Calculated properties

- alpha-zinc orthovanadate, Cu dopant on a vanadium site, sublattice concentration 1/4: r²SCAN50 (remark: doubtful) theoretical largest energy gap near the Fermi level 6.222 eV, theoretical E$_{LUMO}$ − E$_{HOMO}$ 6.222 eV [observed: undoped Zn3V2O8 (Cmce): band gap 2.96 eV (powder, UV-vis absorption edge with integrating sphere)]
- Al$_4$SrBaO$_8$ (space group Imm2, orthorhombic), neutral vacancy on the O sublattice (site 1 of 3), 28-site supercell: AM05 theoretical largest energy gap near the Fermi level 3.230 eV, theoretical E$_{LUMO}$ − E$_{HOMO}$ 3.230 eV
- galena (lead sulfide) (space group Fm-3m, cubic), Au dopant on a Pb site, sublattice concentration 1/16: HSE theoretical largest energy gap near the Fermi level 0.877 eV, theoretical E$_{LUMO}$ − E$_{HOMO}$ 0.000 eV [observed: undoped PbS (NaCl type, Fm-3m): band gap 0.42 eV (300 K, direct)]
- tetragonal germanium dioxide, Sn dopant on a Ge site, sublattice concentration 1/16: LDA theoretical largest energy gap near the Fermi level 1.515 eV, theoretical E$_{LUMO}$ − E$_{HOMO}$ 1.515 eV [observed: undoped GeO2 (rutile, P42/mnm): band gap 4.68 eV]